Within PBE+D3(BJ), trigonal PbSiN₂ in P3m1 is found to have a volume of 15.0 Å³/atom.
rhombohedral Lu₂YScO₆ in R32 was studied in DFT-PBEsol, where its volume equals 13.2 Å³/atom.
Within RPBE, orthorhombic Ga in Cmce ((001) biaxial strain, ε = -3.6%) is found to have a volume of 20.7 Å³/atom. Experiment gives unstrained Ga (Cmce) a volume of 19.59 Å³/atom (diffraction).
Within MACE-MPA-0 (machine-learned potential), tetragonal AgCo₂Ti in P4/mmm is found to have a volume of 13.3 Å³/atom.